- Co (space group Fm$\bar{3}$m, No. 225): optB88-vdW density of states within about 0.2 eV of the Fermi level 1.195 states/eV per atom, mean Fermi velocity 3.621 10⁵ m/s, spin polarisation near the Fermi level -75.55 %, shear modulus (Hill average) 100.4 GPa, Young's modulus (Hill average) 261.0 GPa, elastic constant C11 296.4 GPa; vs lab value: Young's modulus 199.7 GPa (β (fcc), 298 K), C11 225 GPa (298 K); Co (hcp, P63/mmc): shear modulus 76.4 GPa
- Gd2CuO4 (space group I4/mmm), -1.5% uniaxial strain along [001], other dimensions held: PBE (remark: doubtful) density of states within about 0.2 eV of the Fermi level 0.112 states/eV per atom, spin polarisation near the Fermi level 8.31 %